Relaxed structures from a DFT study of interstitial Pd in WO3 (P21/c)

They can include metastable forms and reference structures, such as a clean host or a free molecule. Learned potentials proposed many of the starting structures, and made any amorphous part.

A periodic cell (O48PdW16, charge -1, atomic moments summing to 1 μB), relaxed in r2SCAN with forces of up to 0.15 eV/Å left:
65
Lattice="0 -10.3897 0 10.5708 0 0.0118 5.0934 -5.1948 7.7434" pbc="T T T"
O 4.005 -6.863 0.053
O 9.303 -6.8 0.082
O 3.992 -1.697 0.061
O 9.291 -1.686 0.053
O 2.436 -10.57 1.666
O 7.732 -10.576 1.691
O 5.069 -10.235 1.691
O 10.332 -10.228 1.697
W 1.299 -9.106 1.689
W 6.563 -9.123 1.701
O 2.45 -5.374 1.665
O 7.74 -5.365 1.659
O 5.072 -5.035 1.717
O 10.353 -5.02 1.72
W 1.289 -3.928 1.667
W 6.575 -3.917 1.671
W 3.928 -11.721 2.207
W 9.228 -11.725 2.227
O 2.756 -7.974 2.17
O 8.027 -7.945 2.236
O 5.409 -7.643 2.207
O 10.693 -7.625 2.229
W 3.939 -6.51 2.206
W 9.211 -6.492 2.248
O 2.757 -2.784 2.211
O 8.052 -2.782 2.194
O 5.421 -2.442 2.221
O 10.718 -2.433 2.215
O 6.533 -9.479 3.84
O 11.815 -9.466 3.837
O 6.593 -4.306 3.813
O 11.789 -4.309 3.834
O 9.167 -11.353 3.945
O 3.865 -11.316 3.921
O 3.861 -6.172 3.928
O 9.156 -6.106 3.961
O 5.014 -13.181 5.419
O 12.873 -12.813 5.471
W 11.737 -9.065 5.549
O 10.233 -8.011 5.537
O 7.632 -7.643 5.549
W 6.479 -3.877 5.507
W 11.747 -3.881 5.53
O 10.229 -13.222 5.56
O 7.654 -12.846 5.567
W 6.496 -9.092 5.554
O 4.963 -8.024 5.556
O 12.915 -7.655 5.577
O 5.345 -10.614 6.035
O 5.363 -5.416 5.995
W 9.137 -11.685 6.084
W 14.396 -11.664 6.052
O 10.632 -10.608 6.063
O 7.958 -10.251 6.09
O 13.219 -10.257 6.101
W 9.121 -6.461 6.103
W 14.442 -6.523 6.078
O 10.63 -5.41 6.092
O 7.96 -5.052 6.133
O 13.232 -5.076 6.054
Pd 14.293 -14.114 7.505
O 6.347 -13.949 7.697
O 11.722 -13.947 7.714
O 6.41 -8.757 7.691
O 11.669 -8.747 7.697

A periodic cell (O48PdW16, charge -2), relaxed in r2SCAN with forces of up to 0.17 eV/Å left:
65
Lattice="0 -10.3897 0 10.5708 0 0.0118 5.0934 -5.1948 7.7434" pbc="T T T"
O 9.264 -6.887 0.043
O 3.979 -1.671 0.041
O 3.984 -6.852 0.07
O 9.308 -1.576 0.089
O 2.442 -10.544 1.645
O 10.333 -5.016 1.649
O 7.737 -10.533 1.676
O 5.064 -10.215 1.683
O 10.352 -10.188 1.729
W 1.294 -9.065 1.667
W 6.556 -9.092 1.674
O 2.437 -5.35 1.688
O 7.723 -5.361 1.658
O 5.071 -5.018 1.716
W 1.282 -3.889 1.683
W 6.567 -3.867 1.697
W 3.908 -11.675 2.198
W 9.222 -11.637 2.242
O 2.756 -7.957 2.196
O 8.037 -7.956 2.217
O 5.413 -7.62 2.212
O 10.704 -7.599 2.196
W 3.937 -6.477 2.204
W 9.194 -6.501 2.208
O 2.74 -2.753 2.202
O 8.018 -2.719 2.225
O 5.393 -2.422 2.197
O 10.687 -2.412 2.217
O 6.543 -9.489 3.813
O 11.791 -9.481 3.818
O 6.54 -4.261 3.827
O 11.781 -4.267 3.832
O 3.857 -11.312 3.916
O 3.867 -6.123 3.93
O 9.157 -6.104 3.92
O 9.159 -11.288 3.961
O 4.97 -13.174 5.531
O 12.913 -12.827 5.546
W 6.489 -9.087 5.521
W 11.707 -9.084 5.523
O 5.007 -7.968 5.498
O 10.226 -7.982 5.521
O 7.64 -7.619 5.53
O 12.861 -7.594 5.49
W 6.467 -3.908 5.548
O 10.249 -13.169 5.567
O 7.625 -12.809 5.562
W 11.744 -3.892 5.552
O 5.333 -10.574 6.029
W 14.377 -6.496 6.046
O 5.324 -5.381 6.019
W 9.098 -11.689 6.091
W 14.411 -11.714 6.067
O 10.61 -10.569 6.068
O 7.956 -10.218 6.102
O 13.221 -10.238 6.071
W 9.106 -6.482 6.073
O 10.611 -5.383 6.066
O 7.949 -5.025 6.091
O 13.219 -5.034 6.089
Pd 14.184 -8.895 7.568
O 6.394 -13.92 7.684
O 11.684 -13.918 7.699
O 6.415 -8.725 7.699
O 11.65 -8.712 7.704

A periodic cell (O48PdW16, charge +2), relaxed in r2SCAN with forces of up to 0.37 eV/Å left:
65
Lattice="0 -10.3897 0 10.5708 0 0.0118 5.0934 -5.1948 7.7434" pbc="T T T"
O 6.471 -8.731 0.042
O 4.109 -6.894 0.071
O 9.374 -6.843 0.087
O 9.334 -1.667 0.099
O 4.119 -1.617 0.13
O 2.404 -5.346 1.584
O 2.455 -10.606 1.679
O 7.721 -10.513 1.711
W 1.309 -9.231 1.675
O 7.779 -5.376 1.688
W 6.588 -4.027 1.696
W 1.149 -3.798 1.702
O 10.349 -10.191 1.76
W 6.474 -9.046 1.76
O 5.05 -5.013 1.756
O 10.35 -4.981 1.785
O 5.045 -10.165 1.857
O 2.834 -8.018 2.09
O 8.122 -7.983 2.189
O 10.828 -7.595 2.248
W 3.721 -6.444 2.176
O 2.806 -2.809 2.16
W 3.998 -11.816 2.273
W 9.087 -11.671 2.273
W 9.305 -6.614 2.267
O 8.051 -2.764 2.266
O 5.499 -2.431 2.327
O 10.719 -2.344 2.265
O 5.563 -7.487 2.451
O 6.692 -9.492 3.918
O 11.906 -9.43 3.859
O 3.518 -6.109 3.884
O 6.58 -4.447 3.906
O 11.891 -4.237 3.88
O 3.822 -11.419 3.978
O 9.118 -11.289 3.98
O 9.173 -6.215 3.975
Pd 5.955 -6.431 4.295
O 5.059 -7.911 5.38
O 5.003 -13.192 5.539
O 10.255 -13.224 5.531
O 7.662 -12.802 5.561
W 6.525 -9.228 5.633
W 11.726 -9.091 5.568
O 10.3 -8.022 5.556
W 11.722 -3.958 5.594
W 6.492 -3.788 5.644
O 12.906 -12.83 5.711
O 7.717 -7.665 5.737
O 12.939 -7.633 5.697
O 5.356 -10.574 6.015
O 5.468 -5.483 5.989
O 10.736 -5.458 6.033
W 9.213 -11.704 6.114
W 14.301 -11.686 6.126
O 10.714 -10.647 6.056
W 14.314 -6.503 6.149
O 8.023 -10.254 6.211
O 13.297 -10.196 6.178
W 9.089 -6.48 6.156
O 8.065 -5.003 6.155
O 13.334 -4.985 6.211
O 6.388 -14.025 7.667
O 11.673 -8.789 7.742
O 6.278 -8.7 7.716

A periodic cell (O48PdW16), relaxed in r2SCAN with forces of up to 0.15 eV/Å left:
65
Lattice="0 -10.3897 0 10.5708 0 0.0118 5.0934 -5.1948 7.7434" pbc="T T T"
O 3.981 -1.648 0.048
O 9.289 -6.839 0.052
O 9.229 -1.647 0.051
Pd 1.609 -6.794 0.378
O 5.023 -5.007 1.634
W 6.523 -4.006 1.639
O 2.445 -10.578 1.681
O 7.698 -10.566 1.694
O 5.032 -10.186 1.673
O 10.308 -10.179 1.694
W 1.263 -9.201 1.703
W 6.496 -9.107 1.66
O 7.696 -5.39 1.669
O 2.433 -5.328 1.731
O 10.302 -4.988 1.724
W 1.178 -3.876 1.67
O 5.472 -7.55 2.14
O 10.736 -2.356 2.149
W 3.948 -11.786 2.204
W 9.117 -11.73 2.185
O 8.053 -7.998 2.2
W 3.875 -6.577 2.223
W 9.195 -6.58 2.241
O 2.78 -2.781 2.189
O 8.065 -2.805 2.217
O 5.48 -2.394 2.186
O 10.713 -7.587 2.273
O 2.862 -8.071 2.381
O 11.757 -9.475 3.83
O 6.477 -9.429 3.812
O 6.471 -4.29 3.796
O 11.779 -4.228 3.822
O 3.901 -11.369 3.916
O 9.164 -11.35 3.909
O 3.909 -6.129 3.92
O 9.134 -6.144 3.944
O 7.606 -12.852 5.485
O 12.888 -12.819 5.546
W 6.471 -9.03 5.523
W 11.748 -9.028 5.54
O 7.596 -7.625 5.533
O 12.89 -7.626 5.506
W 6.461 -3.864 5.501
W 11.766 -3.843 5.534
O 4.915 -13.233 5.554
O 10.206 -13.228 5.556
O 4.904 -8.041 5.569
O 10.197 -8.024 5.564
W 9.161 -11.648 6.019
O 7.939 -10.245 6.027
O 13.237 -10.244 6.044
O 7.93 -5.057 6.049
O 13.221 -5.056 6.044
W 14.425 -11.641 6.074
O 5.364 -10.622 6.073
O 10.638 -10.605 6.066
W 14.426 -6.457 6.08
W 9.143 -6.44 6.08
O 5.343 -5.434 6.062
O 10.629 -5.408 6.069
O 6.386 -14.019 7.658
O 11.693 -13.955 7.687
O 9.032 -12.054 7.747
O 6.396 -8.757 7.687
O 11.708 -8.759 7.676

A periodic cell (O120PdW40, charge +2), relaxed in r2SCAN:
161
Lattice="5.0934 -10.3897 7.7434 -10.3788 -5.1948 -7.7494 5.4774 -10.3897 -7.7316" pbc="T T T"
W -3.646 -14.384 -13.819
O -3.71 -14.623 -11.653
O -1 -16.556 -11.569
O -6.274 -11.38 -11.574
W -3.723 -14.181 -9.952
O -2.58 -12.794 -9.964
O 0.009 -18.387 -9.912
O -2.581 -17.993 -9.948
W 1.547 -14.166 -9.93
O -5.269 -13.208 -9.899
O 0.018 -13.194 -9.881
O -2.222 -20.598 -9.453
O -7.512 -10.208 -9.461
O -2.227 -10.203 -9.472
W -1.045 -21.985 -9.397
W -1.057 -16.788 -9.403
O -4.849 -15.805 -9.378
O 0.457 -15.779 -9.426
O -2.238 -15.403 -9.44
W -6.341 -11.599 -9.412
W -1.057 -11.575 -9.405
O -4.826 -10.593 -9.431
O 1.531 -19.155 -7.788
O -3.749 -13.966 -7.79
O 1.543 -13.952 -7.803
O -3.764 -8.769 -7.802
O -1.113 -22.39 -7.687
O -1.133 -17.203 -7.697
O -6.42 -12.003 -7.703
O -1.151 -11.996 -7.7
O 4.14 -12.026 -7.665
O -6.424 -6.8 -7.685
O -0.058 -20.564 -6.075
W 1.397 -19.501 -6.077
O -0.08 -15.361 -6.108
O 5.192 -15.353 -6.077
W -3.849 -14.368 -6.085
W 1.406 -14.338 -6.09
O -5.361 -10.176 -6.078
O -0.07 -10.177 -6.083
O 5.223 -10.183 -6.074
W -3.842 -9.163 -6.093
W 1.463 -9.208 -6.082
O 2.614 -20.954 -6.003
O -2.676 -15.777 -6.033
O 2.591 -15.765 -6.034
O -2.679 -10.572 -6.045
O 2.62 -10.595 -6.032
O -7.945 -5.387 -6.044
O 0.419 -23.155 -5.564
O 3 -18.379 -5.551
O 0.399 -17.933 -5.595
O -4.897 -12.776 -5.581
O 0.379 -12.758 -5.601
O 5.678 -12.767 -5.571
W -1.182 -11.764 -5.551
O -2.291 -7.988 -5.57
O -4.905 -7.562 -5.598
O 0.415 -7.577 -5.561
O 3.03 -23.587 -5.529
W -1.14 -22.197 -5.534
O -2.277 -18.388 -5.537
W -1.19 -16.954 -5.54
W 4.055 -16.916 -5.541
O -2.304 -13.182 -5.544
O 2.986 -13.189 -5.527
W -6.426 -11.772 -5.543
W 4.14 -11.806 -5.538
O -7.587 -8.012 -5.525
O 3.01 -8.007 -5.542
W -6.471 -6.611 -5.537
W -1.111 -6.614 -5.545
O 1.354 -14.632 -3.954
O -3.952 -4.162 -3.954
O 1.381 -19.779 -3.931
O -3.91 -14.623 -3.921
O 6.652 -14.598 -3.909
O -3.904 -9.394 -3.947
O 1.374 -9.408 -3.933
O 4.137 -21.79 -3.839
O -1.185 -16.548 -3.836
O 4.074 -16.549 -3.83
O -6.466 -11.371 -3.836
O -1.186 -11.355 -3.842
O 4.116 -11.373 -3.814
O -1.197 -6.174 -3.845
O 2.503 -12.82 -2.266
W 1.343 -19.377 -2.22
W 6.65 -19.375 -2.201
O -0.181 -18.381 -2.173
O 5.119 -18.379 -2.156
O -2.769 -17.987 -2.195
O 2.514 -17.997 -2.193
O 7.813 -17.991 -2.18
W -3.925 -14.189 -2.217
W 1.341 -14.214 -2.248
W 6.651 -14.196 -2.198
O -5.454 -13.197 -2.169
O -0.171 -13.193 -2.175
O -2.772 -12.794 -2.231
W -3.937 -8.987 -2.239
W 1.339 -8.98 -2.229
O -0.195 -8 -2.178
O -2.788 -7.59 -2.218
O 2.501 -7.597 -2.21
W 1.36 -3.801 -2.208
O -0.168 -2.795 -2.155
O -2.772 -2.401 -2.217
O 5.113 -13.192 -2.112
O 2.866 -10.193 -1.768
O 5.555 -20.976 -1.671
O 8.157 -20.602 -1.69
W -1.257 -16.79 -1.653
W 4.034 -16.79 -1.653
O 0.266 -15.788 -1.663
O 5.546 -15.785 -1.671
O -2.412 -15.392 -1.708
O 2.856 -15.407 -1.714
W -1.264 -11.582 -1.697
W 4.027 -11.584 -1.743
O -5.007 -10.59 -1.692
O 0.284 -10.603 -1.659
O -2.41 -10.182 -1.749
W -1.261 -6.392 -1.681
O 0.259 -5.392 -1.688
O -2.43 -4.998 -1.747
O -5.005 -15.778 -1.614
O 1.356 -13.928 -0.052
O 1.341 -8.75 -0.057
O 6.635 -19.161 -0.038
O 6.648 -13.981 -0.032
O -3.924 -13.949 -0.042
O -1.379 -11.974 0.014
O 3.741 -12.014 0.022
O -1.349 -6.791 0.028
O 1.354 -3.582 -0.041
O 3.963 -17.189 0.06
Pd 1.699 -12.041 0.552
O 5.021 -10.191 1.648
O 2.41 -15.786 1.694
O 7.716 -15.79 1.72
O 5.023 -15.366 1.679
O -0.251 -15.348 1.685
W 6.563 -14.4 1.671
O 2.397 -10.574 1.73
O -0.27 -10.108 1.672
W 1.191 -9.037 1.671
O 2.405 -5.406 1.716
W 1.252 -4.008 1.66
W 1.268 -14.429 1.776
O 0.264 -12.632 1.936
O 0.2 -7.501 2.131
O 5.529 -12.737 2.155
W -1.444 -11.71 2.169
O 2.809 -7.999 2.191
W 3.998 -11.791 2.293
O 2.912 -13.245 2.409
O 6.487 -14.589 3.823
O 1.2 -9.375 3.818
O 3.992 -11.302 3.97
W 3.864 -11.585 6.109

A periodic cell (O120PdW40), relaxed in r2SCAN:
161
Lattice="5.0934 -10.3897 7.7434 -10.3788 -5.1948 -7.7494 5.4774 -10.3897 -7.7316" pbc="T T T"
W -3.649 -14.362 -13.818
O -3.688 -14.604 -11.657
O -1.017 -16.558 -11.556
O -6.282 -11.368 -11.555
O 0.028 -18.384 -9.908
O -2.566 -17.987 -9.942
W -3.722 -14.191 -9.949
W 1.547 -14.197 -9.941
O -5.254 -13.19 -9.911
O 0.03 -13.181 -9.912
O -2.575 -12.785 -9.933
O -2.18 -20.584 -9.462
W -1.037 -22.003 -9.397
W -1.07 -16.8 -9.4
O -4.826 -15.783 -9.424
O 0.452 -15.78 -9.419
O -2.225 -15.388 -9.428
W -6.333 -11.602 -9.403
W -1.055 -11.591 -9.401
O -4.822 -10.582 -9.41
O -7.505 -10.207 -9.44
O -2.218 -10.188 -9.431
O 1.519 -19.143 -7.779
O -3.762 -13.953 -7.788
O 1.525 -13.952 -7.787
O -3.755 -8.746 -7.778
O -1.129 -22.396 -7.688
O -1.133 -17.209 -7.692
O -6.408 -12.016 -7.697
O -1.129 -12.001 -7.695
O 4.161 -12.015 -7.68
O -6.408 -6.81 -7.692
O -0.055 -20.581 -6.053
W 1.444 -19.55 -6.073
O -0.067 -15.375 -6.077
O 5.216 -15.383 -6.057
W -3.828 -14.357 -6.081
W 1.461 -14.351 -6.078
O -2.679 -10.576 -6.052
O -5.359 -10.183 -6.078
O -0.067 -10.176 -6.055
W -3.843 -9.173 -6.076
W 1.462 -9.174 -6.069
O 2.619 -20.955 -6.042
O -2.672 -15.771 -6.047
O 2.612 -15.764 -6.035
O 2.61 -10.586 -6.038
O 5.212 -10.186 -6.049
O -7.962 -5.378 -6.044
O -5.363 -4.985 -6.044
O 0.368 -23.173 -5.57
O 0.362 -17.972 -5.562
O -2.312 -13.171 -5.553
O -4.916 -12.78 -5.572
O 0.363 -12.774 -5.571
O 5.652 -12.782 -5.563
O -7.601 -7.983 -5.558
O -4.923 -7.582 -5.567
O 0.366 -7.574 -5.557
O 2.97 -23.559 -5.544
W -1.167 -22.158 -5.523
O -2.3 -18.361 -5.535
O 2.966 -18.363 -5.529
W 4.121 -16.963 -5.512
W -1.141 -16.926 -5.534
O 2.973 -13.176 -5.543
W -6.442 -11.772 -5.539
W -1.162 -11.759 -5.535
W 4.134 -11.772 -5.531
O -2.317 -8.004 -5.491
O 2.978 -7.996 -5.533
W -6.455 -6.579 -5.532
W -1.176 -6.603 -5.513
O 1.404 -19.801 -3.908
O -3.875 -14.609 -3.923
O 1.367 -14.607 -3.938
O 6.7 -14.606 -3.929
O -3.9 -9.427 -3.919
O 1.402 -9.415 -3.911
O -3.88 -4.203 -3.924
O 4.076 -21.742 -3.815
O 4.085 -16.552 -3.806
O -1.197 -16.537 -3.825
O -6.471 -11.364 -3.831
O 4.09 -11.375 -3.814
O -1.214 -11.346 -3.828
O -1.192 -6.167 -3.814
W 1.366 -19.387 -2.203
W 6.668 -19.398 -2.198
O -0.167 -18.381 -2.169
O 5.16 -18.359 -2.165
O -2.769 -17.994 -2.193
O 2.517 -17.977 -2.196
O 7.824 -17.995 -2.18
W -3.915 -14.202 -2.213
W 1.315 -14.183 -2.234
W 6.675 -14.224 -2.213
O -5.446 -13.201 -2.179
O -0.203 -13.185 -2.211
O -2.779 -12.789 -2.191
O 2.494 -12.8 -2.201
W -3.932 -9.003 -2.212
W 1.361 -8.999 -2.203
O -0.166 -8.001 -2.167
O -2.767 -7.607 -2.202
O 2.519 -7.605 -2.186
W 1.362 -3.815 -2.2
O -0.163 -2.808 -2.168
O -2.764 -2.413 -2.186
O 5.145 -13.199 -2.149
O 5.557 -20.97 -1.671
O 8.171 -20.592 -1.679
W -1.252 -16.805 -1.658
O -5.011 -15.796 -1.686
O 0.261 -15.783 -1.691
O 5.599 -15.797 -1.703
O -2.412 -15.398 -1.694
O 2.848 -15.381 -1.735
W -1.256 -11.586 -1.659
W 4.044 -11.598 -1.685
O -4.992 -10.602 -1.674
O 0.274 -10.599 -1.676
O -2.407 -10.188 -1.687
O 2.876 -10.206 -1.691
W -1.254 -6.41 -1.651
O 0.267 -5.401 -1.669
O -2.418 -5.014 -1.694
W 4.045 -16.826 -1.636
O -3.959 -13.964 -0.052
O 6.627 -19.152 -0.032
O 3.927 -17.356 0.049
Pd 3.875 -14.645 0.002
O 1.261 -13.965 -0.047
O 6.703 -13.982 -0.039
O -1.32 -12.011 0.045
O 3.968 -12.047 0.03
O 1.33 -8.762 -0.044
O 1.331 -3.574 -0.046
O -1.326 -6.824 0.054
O 2.398 -15.798 1.725
O 7.723 -15.781 1.741
O 5.046 -15.356 1.673
W 1.229 -14.348 1.681
W 6.609 -14.323 1.69
O 2.427 -10.567 1.696
O -0.255 -10.185 1.68
O 5.027 -10.18 1.679
W 1.256 -9.165 1.665
O 2.423 -5.384 1.694
W 1.259 -3.987 1.661
O 2.776 -13.168 2.162
O 0.165 -12.776 2.173
O 5.457 -12.772 2.161
W -1.37 -11.756 2.206
W 3.937 -11.747 2.211
O 2.778 -7.976 2.197
O 0.171 -7.588 2.185
O 6.496 -14.606 3.832
O 1.223 -9.418 3.826
O 3.892 -11.369 3.924
W 3.852 -11.61 6.085

A periodic cell (O120PdW40, charge -2), relaxed in r2SCAN with forces of up to 0.10 eV/Å left:
161
Lattice="5.0934 -10.3897 7.7434 -10.3788 -5.1948 -7.7494 5.4774 -10.3897 -7.7316" pbc="T T T"
W -3.636 -14.34 -13.813
O -3.687 -14.622 -11.662
O -1.032 -16.541 -11.563
O -6.322 -11.344 -11.566
O 0.069 -18.344 -9.912
O -2.56 -18.012 -9.915
W -3.717 -14.286 -9.94
W 1.542 -14.29 -9.932
O -5.223 -13.154 -9.906
O 0.061 -13.142 -9.922
O -2.565 -12.818 -9.905
W -1.081 -22.079 -9.402
O -2.249 -20.608 -9.43
W -1.089 -16.893 -9.411
O -4.877 -15.75 -9.44
O 0.404 -15.743 -9.434
O -2.252 -15.417 -9.43
W -6.358 -11.692 -9.408
W -1.088 -11.68 -9.395
O -4.879 -10.554 -9.432
O -7.536 -10.222 -9.438
O -2.262 -10.221 -9.401
O 1.502 -19.129 -7.776
O -3.777 -13.938 -7.776
O 1.5 -13.928 -7.785
O -3.779 -8.742 -7.778
O -1.121 -22.411 -7.68
O -1.122 -17.221 -7.686
O -6.411 -12.023 -7.682
O -1.119 -12.03 -7.672
O 4.164 -12.027 -7.672
O -6.401 -6.823 -7.692
O 2.595 -20.941 -6.062
O -0.082 -20.558 -6.053
W 1.435 -19.526 -6.071
O -2.676 -15.752 -6.06
O 2.607 -15.749 -6.073
O -0.073 -15.363 -6.068
W -3.834 -14.331 -6.071
W 1.44 -14.332 -6.08
O -2.675 -10.564 -6.058
O 2.607 -10.554 -6.053
O -5.353 -10.177 -6.061
O -0.073 -10.172 -6.056
W -3.833 -9.143 -6.073
W 1.447 -9.141 -6.07
O -7.953 -5.361 -6.067
O 5.218 -15.364 -6.042
O 5.215 -10.173 -6.043
O -5.343 -4.992 -6.049
O -2.322 -18.355 -5.553
O 2.962 -13.156 -5.552
O -4.927 -12.77 -5.552
O -7.607 -7.959 -5.566
O 0.349 -7.569 -5.559
O 2.914 -23.525 -5.54
O 0.338 -23.166 -5.544
W -1.166 -22.135 -5.528
O 2.952 -18.346 -5.546
O 0.353 -17.958 -5.545
W -1.176 -16.937 -5.538
W 4.099 -16.924 -5.535
O -2.316 -13.16 -5.542
O 0.36 -12.766 -5.542
O 5.642 -12.768 -5.538
W -6.448 -11.733 -5.54
W -1.166 -11.739 -5.533
W 4.121 -11.742 -5.53
O -2.325 -7.967 -5.55
O 2.952 -7.959 -5.545
O -4.928 -7.585 -5.547
W -6.442 -6.543 -5.54
W -1.177 -6.543 -5.533
O 1.407 -19.82 -3.919
O -3.881 -14.619 -3.922
O 1.411 -14.643 -3.95
O 6.697 -14.617 -3.913
O -3.875 -9.432 -3.925
O 1.397 -9.414 -3.932
O -3.868 -4.244 -3.925
O 3.997 -21.701 -3.783
O -1.236 -16.539 -3.832
O 4.051 -16.535 -3.827
O -6.508 -11.341 -3.833
O -1.223 -11.337 -3.823
O 4.056 -11.344 -3.822
O -1.233 -6.149 -3.825
W 1.368 -19.478 -2.196
W 6.668 -19.487 -2.177
O -0.129 -18.35 -2.171
O 5.161 -18.348 -2.165
O -2.756 -18.014 -2.177
O 2.535 -18.021 -2.177
O 7.82 -18.008 -2.157
W -3.938 -14.311 -2.194
W 1.375 -14.322 -2.226
W 6.657 -14.293 -2.188
O -0.118 -13.154 -2.196
O -5.412 -13.149 -2.176
O 5.165 -13.149 -2.162
O -2.751 -12.825 -2.161
O 2.547 -12.841 -2.189
W -3.916 -9.095 -2.203
W 1.365 -9.072 -2.21
O -0.127 -7.947 -2.175
O -2.749 -7.628 -2.173
O 2.532 -7.616 -2.174
W 1.373 -3.909 -2.197
O -0.126 -2.765 -2.166
O -2.754 -2.43 -2.177
O 5.498 -20.942 -1.684
O 8.13 -20.616 -1.676
W -1.285 -16.891 -1.674
W 4.022 -16.899 -1.669
O -5.071 -15.754 -1.7
O 0.212 -15.754 -1.726
O 5.503 -15.751 -1.693
O -2.449 -15.421 -1.694
O 2.839 -15.43 -1.711
W -1.297 -11.715 -1.696
W 4.017 -11.691 -1.683
O -5.066 -10.55 -1.697
O 0.229 -10.538 -1.679
O -2.443 -10.231 -1.696
O 2.841 -10.216 -1.702
W -1.284 -6.488 -1.669
O 0.212 -5.357 -1.697
O -2.452 -5.026 -1.689
O 1.307 -14.004 -0.058
O 6.6 -19.134 -0.035
O -3.971 -13.944 -0.047
O 6.601 -13.94 -0.034
O 1.315 -8.725 -0.021
O 1.318 -3.555 -0.037
O 3.964 -17.214 0.056
O -1.291 -12.02 0.056
O 3.954 -12.019 0.054
O -1.312 -6.825 0.056
Pd 1.201 -11.815 0.153
O 7.699 -15.756 1.684
O 2.426 -15.746 1.691
O 5.021 -15.363 1.69
W 1.263 -14.324 1.707
W 6.543 -14.349 1.671
O 2.422 -10.562 1.695
O 5.029 -10.175 1.691
W 1.255 -9.103 1.692
O 2.418 -5.368 1.691
W 1.261 -3.948 1.67
O -0.272 -10.177 1.762
O 2.786 -13.164 2.218
O 5.461 -12.767 2.201
W -1.391 -11.716 2.247
W 3.952 -11.736 2.223
O 2.774 -7.968 2.199
O 0.149 -7.576 2.191
O 0.078 -12.822 2.3
O 6.503 -14.622 3.822
O 1.231 -9.419 3.829
O 3.883 -11.334 3.926
W 3.81 -11.713 6.076
